Simulation summary

Q: What does PBEsol give for Na3LiO2 (Pn-3m)?
A: The formation enthalpy is -1.3 eV/atom.

Task: estimate the PBE result for BaMn2Bi2 (I4/mmm) (+1.2% (100) biaxial strain) (remark: doubtful: the gap is so narrow that the bands may be crossed or inverted).
Answer: computed smallest direct gap 0.269 eV

Task: estimate the PBEsol result for La2NiZnSb4 (P-4m2).
Answer: density of states within about 0.2 eV of the Fermi energy 0.326 states/eV per atom

Q: What does r2SCAN give for Cu2CdZrSe4 (I-42m)?
A: The elastic constant C13 is 54.80 GPa, the elastic constant C33 is 77.37 GPa, the elastic constant C44 is 15.67 GPa, the Poisson's ratio (Hill) is 0.397, the polycrystalline longitudinal sound velocity is 3.845 km/s and the isotropic aggregate V_S is 1.592 km/s.

Task: estimate the LAK result for TiVMnFe (P4mm) (at 10 gigapascals).
Answer: ⟨v_F⟩ 4.582 10⁵ m/s

Q: What does PW91 give for TlInSSe (P4/mmm) (+3.6% (100) biaxial strain)?
A: The density of states within about 0.2 eV of the Fermi energy is 0.552 states/eV per atom, the ⟨v_F⟩ is 6.645 10⁵ m/s, the total energy per atom referenced to zero strain is 14.60 meV per atom and the average in-plane stress (tensile positive) is 2.408 GPa.

Q: What does PBEsol give for In2AlAsSb2 (P3m1) (at 2 gigapascals)?
A: The a-axis length is 4.377 Å, the c lattice constant is 10.68 Å, the mass density is 5.391 g/cc, the average nearest-neighbor distance is 2.609 Å, the minimum first-shell coordination distance d_min of As is 2.434 Å and the maximum first-shell As–neighbour separation r_max is 2.649 Å.

Task: estimate the MACE-MPA-0 (machine-learned potential) result for WIr3 (Pm-3m).
Answer: lowest zone-centre optic mode frequency (negative when imaginary) 106.1 cm^-1

Task: estimate the PBE result for BaFe2HfO6 (P4/mmm).
Answer: density of states within about 0.2 eV of the Fermi energy 0.524 states/eV per atom, spin polarization near the Fermi level -52.10 % and max. atomic spin moment m_s 1.843 Bohr magnetons

Q: What does r2SCAN give for HfTaC2 (Cm) (-2% biaxial strain in the (001) plane)?
A: The computed band-gap energy is 0.0 eV.

Task: estimate the PBEsol result for Zr3Cu4Ge2 (P-62m) (under uniaxial strain of +2% in the [1-100] direction, other dimensions fixed).
Answer: average nearest-neighbor distance 2.534 Å, minimum first-shell coordination distance d_min of Ge 2.484 Å and maximum first-shell Ge–neighbour separation r_max 2.790 Å

Q: What does rVV10 give for Ge2Y2Te5 (P-3m1)?
A: The lowest zone-centre optic mode frequency (negative when imaginary) is -44.46 cm^-1.

Q: What does HSE06 give for Sr2ZrTiO6 (P4mm)?
A: The computed smallest direct gap is 3.812 eV.

Task: estimate the PET-OMat-S (machine-learned potential) result for Hf2Zr3NbN6 (P3m1).
Answer: elastic constant C44 113.0 GPa, Poisson's ratio (Hill) 0.261, polycrystalline longitudinal sound velocity 6.758 km/s, isotropic aggregate V_S 3.841 km/s and Debye temperature from elastic constants 558.9 K

Task: estimate the MACE-MPA-0+D3(BJ) (machine-learned potential) result for TiO2 (Pnma).
Answer: energy relative to the rutile phase 67.50 meV per atom

Task: estimate the PET-OMat-S (machine-learned potential) result for RuNbO4 (Cmmm) (+2.4% (100) biaxial strain).
Answer: total energy per atom referenced to zero strain 20.38 meV per atom and average in-plane stress (tensile positive) 11.29 GPa

Q: What does MACE-MPA-0 (machine-learned potential) give for talmessite (Ca2MgH4As2O10) (remark: without LO-TO splitting)?
A: The highest Γ-point phonon frequency is 2979 cm^-1.

Task: estimate the PBE0@PBE result for a sheet of Mo3S4Se2.
Answer: computed band-gap energy 2.9 eV

Q: What does r2SCAN give for La2ScAlO6 (I4/m) (biaxially strained by +3% in the (001) plane, cell otherwise fixed)?
A: The total energy per atom referenced to zero strain is 24.09 meV per atom and the average in-plane stress (tensile positive) is 10.23 GPa.

Task: estimate the PBE result for γ-TiAl (P4/mmm) (remark: without LO-TO splitting).
Answer: highest Γ-point phonon frequency 297 cm^-1

Q: What does r2SCAN give for Nb4AsP3 (Cm)?
A: The computed band-gap energy is 0.0 eV.

Task: estimate the PBE result for CdLa2P2Te (P-6m2).
Answer: lowest zone-centre optic mode frequency (negative when imaginary) 34.24 cm^-1 and ⟨ε_∞⟩ 8.509

Q: What does PBE give for Ta2ZrN3 (P-62m)?
A: The density of states within about 0.2 eV of the Fermi energy is 0.248 states/eV per atom, the G_H is 163.9 GPa, the isotropic Young's modulus in the Voigt–Reuss–Hill (VRH) scheme is 411.1 GPa, the elastic constant C11 is 483.9 GPa, the elastic constant C12 is 189.1 GPa and the elastic constant C13 is 136.3 GPa.

Task: estimate the PBE+D3(BJ) result for VHf2S3Se3 (P3m1).
Answer: mass density 6.403 g/cc, average nearest-neighbor distance 2.541 Å, a-axis length 3.556 Å, c lattice constant 17.55 Å and average of the 6 shortest interatomic distances from the Hf site 2.559 Å

Q: What does PBEsol give for SrSc2ZrO6 (I-42m) (lattice parameters set to BaSc2ZrO6 values)?
A: The average nearest-neighbor distance is 2.143 Å and the average of the 20 shortest interatomic distances from the Sr site is 3.119 Å.

Task: estimate the r2SCAN result for ThNi2 (Fd-3m).
Answer: K_0 140 GPa

Task: estimate the r2SCAN result for Al2TeS (Fmmm).
Answer: maximum first-shell S–neighbour separation r_max 2.252 Å

Task: estimate the r2SCAN result for MgVO3 (Pm-3m).
Answer: cell volume per atom 10 A^3/atom
Measurements on MgVO3 (Cmmm) find a volume of 13.88 Å³/atom (diffraction).

Task: estimate the MACE-MPA-0 (machine-learned potential) result for LiPb2ReO6 (Fm-3m).
Answer: G_H 25.37 GPa, isotropic Young's modulus in the Voigt–Reuss–Hill (VRH) scheme 68.75 GPa, elastic constant C11 99.36 GPa, elastic constant C12 68.76 GPa, elastic constant C44 35.60 GPa and Poisson's ratio (Hill) 0.355

Q: What does PET-OMat-S (machine-learned potential) give for ZrHfO4 (P-4m2) (-1% (001) biaxial strain)?
A: The lowest zone-centre optic mode frequency (negative when imaginary) is 87.98 cm^-1.

Q: What does r2SCAN give for TiSn3S2Se6 (P3m1)?
A: The computed smallest direct gap is 0.557 eV.

Q: What does HSE06@PBE give for KLiTa2O6 (R32) (at 4 gigapascals)?
A: The computed smallest direct gap is 4.506 eV.